ZrWSb2O2 (Cm) by PBE -> calculated bandgap energy 0.0 eV
ZrTiO₄ (Cmmm), (001) in-plane biaxial strain of -2% by PBEsol -> orientationally averaged effective hole mass (harmonic average) 1.831 m₀
BaB₂ZrO₆ (R-3) by r²SCAN -> volume 13 A^3/atom [experimental value: BaB2ZrO6 (R3c): volume = 13.07 Å³/atom (diffraction)]
CoFe (R-3m) by r²SCAN (remark: doubtful: it includes the strain energy of another functional's geometry) -> energy relative to the Cmmm phase 148.1 meV/atom
Ag₂In₃ (C2/m) by rVV10 (remark: doubtful: the k-mesh, or the interpolation on it, may be too coarse) -> DOS within ~0.2 eV of EF 0.358 states/eV per atom
HfSnO₄ (R-3m) by LDA+U -> orientationally averaged effective hole mass (harmonic average) 1.103 m₀
Ta₂TiVC₄ (C2/m), -1.2% axial strain in the [010] direction by PBEsol -> distance from tantalum to the furthest atom in its first coordination sphere 2.206 Å, ⟨ε⊥⟩ 0.288 %
Sn3GeO8 (Immm) by PBE -> volume 12 A^3/atom
K₂BiPb₃ (R-3m) by r²SCAN -> calculated bandgap energy 0.0 eV
AgCu₃OS (R3m) by HSE06 -> calculated bandgap energy 2.2 eV
Sb₃Te₄ (P6₃/m) by r²SCAN -> volume 35 A^3/atom
rock-salt HfC (Fm-3m) by SevenNet-l3i5 (machine-learned potential) -> bulk elastic modulus 242 GPa [experimental value: bulk modulus = 242 GPa (B1 NaCl, 298 K)]
wurtzite ZnS (P63mc) by PBEsol -> volume 19 A^3/atom [experimental value: volume = 19.81 Å³/atom (diffraction)]
RuPI (P-6m2) by PBE -> DOS within ~0.2 eV of EF 1.175 states/eV per atom
Al₄NPAs₂ (Cm) by PBE (remark: doubtful: the result may have an error that comes from the set-up or the analysis) -> average distance from the Al site to the atoms in its nearest-neighbour shell 2.268 Å
GaScO₃ (R-3c) by PBE -> bulk elastic modulus 143 GPa
Ga2Al5 (C2/m) by PET-OMAD-S (machine-learned potential) -> lowest Γ-point phonon frequency excluding acoustic modes (imaginary reported as negative) 59.55 cm⁻¹
PdPtNi2 (Cmmm) by MACE-MPA-0 (machine-learned potential) -> polycrystalline shear modulus in the Voigt-Reuss-Hill approximation 80.38 GPa, E_VRH 212.9 GPa, isotropic Poisson ratio (VRH) 0.324, longitudinal acoustic velocity (polycrystalline average) 4.861 km s⁻¹, polycrystalline transverse sound velocity 2.478 km s⁻¹, θD^el 349.1 K
La4Mn3FeSi4 (Pmm2) by MACE-MPA-0 (machine-learned potential) -> volume 21 A^3/atom
Al3PAsSb (P3m1) by PBE0 -> calculated minimum direct band gap 1.937 eV
ZrCo₆Ge₆ (P6/mmm), under +4.5% shear between [0001] and [1-100] by PBEsol -> calculated bandgap energy 0.0 eV
AgScSe₂ (P4/mmm) by LDA (remark: doubtful: it includes the strain energy of another functional's geometry) -> formation energy per atom -0.9 eV atom⁻¹
hexagonal close-packed Sr by PBE -> volume 55 A^3/atom [experimental value: Sr (Fm-3m): volume = 56.32 Å³/atom (diffraction)]
rock-salt BiSe, at p = 3 GPa by PBEsol -> volume 28 A^3/atom [experimental value: BiSe (Fm-3m) at ambient pressure: volume = 26.87 Å³/atom (diffraction)]